Calculated properties

[DFT-PBE] wurtzite CuI in P63mc, +3% uniaxial strain along [0001]: strain energy = 4.491 meV/atom, longitudinal stress in uniaxial tension (+) or compression (−) = 1.762 GPa
[LAK] BaPbRu₂O₆ in P4₂/mcm (remark: doubtful: it includes the strain energy of another functional's geometry): E − E(I-42m ordering) = 6.047 meV/atom
[vdW-DF-cx] CdI2-type PtSe₂, -3% (0001) biaxial strain: cell volume per atom = 19.8 Å^3/atom [experiment: unstrained PtSe2 (P-3m1): volume 20.18 Å³/atom (diffraction)]
[DFT-PBE] GeSi2N4 in Pm: cell volume per atom = 11.3 Å^3/atom
[DFT-PBE] FeCoPt in I4mm, on the lattice of FeCoNi (remark: doubtful): N(E) within ~0.2 eV of E_F = 1.052 states/eV per atom, spin polarization near the Fermi level = -36.51 %
[DFT-PBEsol] MgLuIn₃Tl₃ in P-4m2: cell volume per atom = 24.7 Å^3/atom
[MACE-MPA-0 (machine-learned potential)] Hg₄Zn₄S₅Se₃ in Cm, +3% axial strain in the [100] direction: strain energy = 4.119 meV/atom, longitudinal stress in uniaxial tension (+) or compression (−) = 1.807 GPa
[SCAN] Zr2HfCN2 in I4/mmm, on the lattice of Ti2HfCN2: N(E) within ~0.2 eV of E_F = 0.220 states/eV per atom
[MS2] Hf₃Nb₃C₄ in P3m1, P = 7.5 GPa: N(E) within ~0.2 eV of E_F = 0.464 states/eV per atom
[r²SCAN+D3(BJ)] Hg2PCl in P3m1: N(E) within ~0.2 eV of E_F = 0.145 states/eV per atom
[DFT-r2SCAN] TaNb3C2N2 in Pmm2: theoretical band-gap energy = 0.00 eV
[CHGNet 0.3.0 (machine-learned potential)] HfZrO₄ in P2₁/c, +3% (001) biaxial strain: cell volume per atom = 13.4 Å^3/atom
[Stillinger-Weber (force field)] Cd3ZnS4 in Cm, +2.4% uniaxial strain along [100], other dimensions held: strain energy = 4.905 meV/atom, longitudinal stress in uniaxial tension (+) or compression (−) = 2.776 GPa
[SevenNet-0 (machine-learned potential)] InGa2AlS6 in R3: arithmetic mean of the Voigt and Reuss shear moduli = 18.88 GPa, Young's modulus E in the Hill approximation = 52.18 GPa, second-order elastic constant C11 = 118.0 GPa, second-order elastic constant C12 = 77.44 GPa, second-order elastic constant C13 = 41.64 GPa, second-order elastic constant C33 = 112.5 GPa
[DFT-PBEsol] MgCdZnO₃ in Cm, +1.5% (001) biaxial strain: theoretical band-gap energy = 0.74 eV
[PET-OMat-S (machine-learned potential)] GeSn₂N₄ in Pm: cell volume per atom = 15.3 Å^3/atom